| Formula | Space group | Theory | Result | experimental value |
|---|---|---|---|---|
| B4NbTa2 | Immm, No. 71 | PBEsol+DMFT | largest persistent d-electron local moment in the paramagnet 0.070 μ_B; max. instantaneous d moment 1.669 μ_B; quasiparticle mass renormalization 1.022 | - |
| AlCdGaSe3Te | P1, No. 1 | r2SCAN+SOC | computed energy band gap 2.02 eV | - |
| scheelite-type HfSiO4 | I41/a | HSE12s | computed Eg (direct) 7.127 eV | - |
| HfPbSe3Te | P3m1 | SCAN+rVV10 | average volume per atom 27.9 Å3/atom | - |
| CdLi2Se3SiTe | Cm, No. 8 | WC | heat of formation -0.72 eV per atom | - |
| BeCu2GeSe4 | I-42m | PET-OMat-S (machine-learned potential) | K0 64 GPa | - |
| Co2Ge2Y | I4/mmm, No. 139 | HSE06 | electronic DOS in a window of about ±0.2 eV centered on the Fermi energy 0.238 states/eV per atom | - |
| AuIn2Ni2 | P3m1, No. 156 | PBEsol | wavenumber of the lowest-lying optical phonon at the Brillouin zone centre (negative if imaginary) 87.41 1/cm; phonon-induced electrical resistivity parallel to the basal plane at 300 K 7.761 μΩ cm; phonon contribution to the c-axis resistivity at 300 K 19.50 μΩ cm; λe-ph 0.278; conduction-electron mean free path at 300 K 11.09 nm | - |
| rock-salt scandium(III) nitride | Fm-3m, No. 225 | r²SCAN | K0 213 GPa | bulk modulus = 221 GPa (powder, synchrotron XRD in a diamond anvil cell to 53.9 GPa) |
| L12 GaPt3 | Pm-3m, No. 221 | r²SCAN | heat of formation -0.46 eV per atom | formation enthalpy = -165 kJ/mol (powder, direct synthesis calorimetry at 1373 K) |
| B4TiY | P6/mmm, No. 191 | r²SCAN | electron-phonon resistivity at 300 K 8.2 μΩ cm | - |
| Cd4HgS5 | I-4m2, No. 119 | HSE06 | computed Eg (direct) 1.696 eV | - |